Task: estimate the r²SCAN result for the Sc5Sb3(100) surface (Pnma, No. 62) (terminated by 2 Sc, with Sb beneath).
Answer: workfunction 3.50 eV

Task: estimate the r²SCAN result for the C14 Mg2Er(0001) surface (terminated by half a plane of Mg, with Er beneath).
Answer: workfunction 3.64 eV

Q: What does r²SCAN give for the Pt7MgGe2(101) surface (I4/mmm, No. 139) (terminated by half a plane of Pt, with Mg beneath)?
A: The workfunction is 4.56 eV.

Task: estimate the r²SCAN result for the GaCo4CuS8(110) surface (F-43m, No. 216) (terminated by 2 S, with 2 Co beneath).
Answer: workfunction 5.70 eV

Task: estimate the r²SCAN result for the Al2FeMn(001) surface (I4/mmm, No. 139) (terminated by 2 Al, with MnFe beneath).
Answer: workfunction 4.42 eV

Q: What does r²SCAN give for the (001) surface of Sr3In4Pb (Cmcm) (ending in half a plane of SrPb over Sr)?
A: The workfunction is 3.08 eV.

Q: What does r²SCAN give for the (101) surface of Ta6Mo5Mn (Immm) (ending in MoMn over 2 Ta)?
A: The workfunction is 4.05 eV.

Experiment gives PbCa3O (Pm-3m) a work function of 3.5 eV (single crystal, (001) face, UPS).
Task: estimate the r²SCAN result for the antiperovskite PbCa3O(100) surface (Pm-3m, No. 221) (terminated by half a plane of Ca2O, with CaPb beneath) (remark: The ionisation energy lies outside the usual range, so it may be wrong).
Answer: workfunction 1.85 eV

Task: estimate the r²SCAN result for the (010) surface of V10Mn (C2/m) (ending in V10Mn over V10Mn).
Answer: workfunction 4.68 eV

Task: estimate the r²SCAN result for the RuNi3La2(10-11) surface (R-3m, No. 166) (Ni-terminated, with La beneath).
Answer: workfunction 3.07 eV

Q: What does r²SCAN give for the (111) surface of Ce3AlC (Pm-3m) (ending in C over Ce3Al)?
A: The workfunction is 3.42 eV.

Q: What does r²SCAN give for the (001) surface of Zr4Co3Rh (Pm) (ending in half a plane of Co over Rh)?
A: The workfunction is 4.31 eV.

Task: estimate the r²SCAN result for the (100) surface of UPdGe (Pnma) (ending in U over PdGe).
Answer: workfunction 2.63 eV

Q: What does r²SCAN give for the Al4Ru5Ge(101) surface (P4/mmm, No. 123) (terminated by half a plane of RuGe, with RuAl beneath)?
A: The workfunction is 4.09 eV.

Q: What does r²SCAN give for the (110) surface of YAl2 (Fd-3m) (ending in Al over YAl)?
A: The workfunction is 4.38 eV.

Task: estimate the r²SCAN result for the AlNd2Ge6(110) surface (C2/m, No. 12) (terminated by 2 Ge, with 2 Ge beneath).
Answer: workfunction 4.45 eV

Task: estimate the r²SCAN+rVV10 result for the PtPS4(101) surface (P-1, No. 2) (S-terminated, with S and 2 S beneath).
Answer: workfunction 6.09 eV

Q: What does r²SCAN give for the (0001) surface of β-Nb2C (P-31m) (ending in 3 Nb over 2 C)?
A: The workfunction is 4.49 eV.

Q: What does r²SCAN give for the (100) surface of CaRhO3 (Cmcm) (ending in CaRhO3 over CaRhO3)?
A: The workfunction is 4.20 eV.

Q: What does r²SCAN give for the (110) surface of Cu3AsO4 (P-43m) (ending in CuAsO2 over O)?
A: The workfunction is 4.81 eV.

Task: estimate the r²SCAN result for the Al6Fe5(123) surface (Immm, No. 71) (Fe2Al3-terminated, with Fe beneath).
Answer: workfunction 4.60 eV

Task: estimate the r²SCAN result for the Al6AuCuLa2(001) surface (P4mm, No. 99) (La-terminated, with Al beneath).
Answer: workfunction 2.55 eV

Task: estimate the r²SCAN result for the (10-11) surface of Nb3VS6 (P6322) (ending in S over S, Nb, S and V).
Answer: workfunction 4.72 eV

Task: estimate the r²SCAN result for the Zn5Dy(10-10) surface (P6/mmm, No. 191) (terminated by half a plane of Zn, with 2 Zn beneath).
Answer: workfunction 4.39 eV

Task: estimate the r²SCAN result for the OsSr2NaO6(10-1) surface (P21/c, No. 14) (O-terminated, with O and O beneath).
Answer: workfunction 4.30 eV

Task: estimate the r²SCAN result for the OsPrPO(101) surface (P4/nmm, No. 129) (P-terminated, with OsO beneath).
Answer: workfunction 4.32 eV

Q: What does r²SCAN give for the (100) surface of Sc2Sb (P4/nmm) (ending in Sc2Sb over Sc2Sb)?
A: The workfunction is 3.53 eV.

Task: estimate the r²SCAN result for the (101) surface of Sr2RhO4 (I4/mmm) (ending in O over Sr).
Answer: workfunction 4.27 eV

Task: estimate the r²SCAN+rVV10 result for the (112) surface of TeSe (I4/mmm) (ending in TeSe over TeSe).
Answer: workfunction 4.79 eV

Q: What does r²SCAN give for the GaPdZnO4(001) surface (C2/m, No. 12) (terminated by half a plane of Ga, with Zn beneath)?
A: The workfunction is 5.44 eV.

Q: What does r²SCAN give for the GaFe6Mn(10-11) surface (P-6m2, No. 187) (MnFe-terminated, with FeGa beneath)?
A: The workfunction is 4.06 eV.

Task: estimate the r²SCAN result for the Nb3RuS6(10-10) surface (P6322, No. 182) (RuNb2S4-terminated, with RuNb2S4 beneath).
Answer: workfunction 4.44 eV